DFT results

Ta5W2 in R-3m
functional: DFT-r2SCAN
computed E<sub>g</sub>: 0.0 eV

orthorhombic Ca<sub>2</sub>Ir<sub>2</sub>Pb intermetallic in Immm, no. 71
functional: DFT-r2SCAN
N(E) within ~0.2 eV of E<sub>F</sub>: 0.457 states/eV per atom

tetragonal MgRuCo<sub>2</sub>C (magnesium ruthenium cobalt carbide) in P4/mmm, no. 123
functional: DFT-r2SCAN
E<sub>f</sub>: 0.0 eV atom⁻¹

monoclinic Cs<sub>2</sub>PbZn<sub>2</sub>S<sub>4</sub> (cesium lead zinc sulfide) in C2/m, no. 12, +1.6% biaxial strain parallel to (001)
functional: DFT-r2SCAN
CBM effective mass: 0.51 m₀

monoclinic GaAs (gallium arsenide) in P2/m, no. 10
functional: DFT-PBEsol
N(E) within ~0.2 eV of E<sub>F</sub>: 0.454 states/eV per atom
Fermi-surface average of v<sub>F</sub>: 12.09 10⁵ m/s

Pb3STeSe in C2/m
functional: AM05
remark: doubtful
CBM effective mass: 0.13 m₀

AlN in F-43m, at 3 GPa
functional: SCAN+rVV10
cell volume per atom: 10 Å^3/atom
experiment: AlN (P63mc) at ambient pressure: volume 10.43 Å³/atom (diffraction)

orthorhombic W<sub>4</sub>IrPt<sub>3</sub> intermetallic in Fmm2, no. 42, under uniaxial strain of +1.6% in the [010] direction
functional: DFT-PBEsol
cell volume per atom: 15 Å^3/atom

triclinic YSc<sub>2</sub>GaN<sub>4</sub> (yttrium scandium gallium nitride) in P1, no. 1, Cm ordering, 54% unlike pairs
functional: r2SCANh
computed E<sub>g</sub>: 1.7 eV

orthorhombic Ga<sub>2</sub>O<sub>3</sub> (gallium oxide) in Cmcm, no. 63, at the lattice parameters of Al<sub>2</sub>O<sub>3</sub>
functional: evGW0@r2SCAN
computed E<sub>g</sub>: 5.3 eV
experiment: unstrained Ga2O3 (beta (monoclinic), C2/m): band gap 4.7 eV (XPS O 1s energy loss)

Ti2Cu7 in C2/m
functional: MACE-MPA-0 (machine-learned potential)
G<sub>Hill</sub>: 48.94 GPa
Hill Young's modulus E<sub>H</sub>: 131.1 GPa
Poisson's ratio (Voigt–Reuss–Hill average): 0.340
longitudinal sound velocity v<sub>l</sub> (polycrystalline): 5.159 km/s
polycrystalline transverse sound velocity: 2.543 km/s
Debye characteristic temperature from elastic data: 359.9 K

tetragonal Mn<sub>2</sub>GeIn in P4/mmm, no. 123
functional: DFT (LDA)
magneto-crystalline anisotropy energy (MAE) per volume (positive values favour an easy axis): 0.721 MJ/m³
orbital part of the moment on the most strongly magnetic element: 0.035 μB
Poisson's ratio (Voigt–Reuss–Hill average): 0.294
longitudinal sound velocity v<sub>l</sub> (polycrystalline): 5.196 km/s
polycrystalline transverse sound velocity: 2.808 km/s
Debye characteristic temperature from elastic data: 390.9 K